DFT results

* BC8 silicon: MACE-MPA-0 (machine-learned potential) volume 18.4 Å³ per atom [measured: volume = 18.26 Å³/atom (diffraction)]
* SnSi4C5 [R3m]: PET-OMAD-S (machine-learned potential) volume 11.4 Å³ per atom
* Ti4Co7Ge3Si3 [R3m], at 4 GPa: MACE-MPA-0 (machine-learned potential) volume 12.4 Å³ per atom
* CaZn2PSb [Pmmm]: PET-OMAD-S (machine-learned potential) volume 22.1 Å³ per atom
* W2MoO9 [P-3m1], ε_[0001] = +0.8%, uniaxial: CHGNet 0.3.0 (machine-learned potential) volume 14.4 Å³ per atom
* cesium thallium trichloride [Fm-3m]: MACE-MPA-0 (machine-learned potential) volume 36.5 Å³ per atom
* lithium arsenide [Fm-3m]: PBE volume 14.6 Å³ per atom [measured: Li3As (P63/mmc): volume = 16.27 Å³/atom (diffraction)]
* Ruddlesden-Popper barium orthostannate, -1.5% (001) biaxial strain: rigid-ion Morse (force field) volume 16.0 Å³ per atom [measured: unstrained Ba2SnO4 (I4/mmm): volume = 16.17 Å³/atom (diffraction)]